DFT (PBEsol) run on SiO2 (space group P21/c), -0.75% biaxial strain in the (100) plane finished: ε_∞ (isotropic average) = 2.140, directionally averaged long-wavelength refractive index = 1.463; vs expt.: unstrained SiO2 (amorphous): refractive index 1.45 (infrared); unstrained SiO2 (phase not stated): electronic permittivity 2.37
SevenNet-l3i5 (machine-learned potential) run on ZnHg4S2Se3 (space group I-4m2) finished: heat of formation = -0.29 eV atom⁻¹
MACE-MPA-0 (machine-learned potential) run on Mo5Sb4 (space group I4/m) finished: isotropic shear modulus μ (Hill approximation) = 51.59 GPa, VRH Young's modulus = 134.1 GPa, elastic constant C11 = 164.9 GPa, elastic constant C12 = 103.5 GPa, elastic constant C13 = 82.55 GPa, elastic constant C33 = 146.0 GPa
DFT (PBEsol) run on CsCl-type CdLa (space group Pm-3m) finished: V/N = 28.8 Å^3/atom; vs expt.: volume 29.89 Å³/atom (diffraction)